Calculated properties

tin mercury selenide SnHg3Se4 (Pmn21), (010) slab, 15.0 Å slab by r2SCAN -> surface energy γ 0.07 J/m2
η-AuSn4 (Ccce) by PBEsol -> V/N 24.9 Å3/atom [lab value: AuSn4 (Aea2): volume = 24.84 Å³/atom (diffraction)]
MgLaRh4 intermetallic (F-43m), Rh_La^0 defect, 24 atoms per supercell by r2SCAN -> average outward displacement of the defect's nearest neighbors -0.182 angstrom, largest displacement of a host atom 0.367 angstrom
vanadium manganese cobalt silicide VMnCoSi (F-43m), (110) slab, 4.0 Å slab by PBEsol (remark: doubtful) -> electronic density of states near the Fermi level (within about 0.2 eV) 0.873 states/eV per atom, spin polarization around the Fermi energy -29.57 %, maximum local spin moment 1.224 Bohr magnetons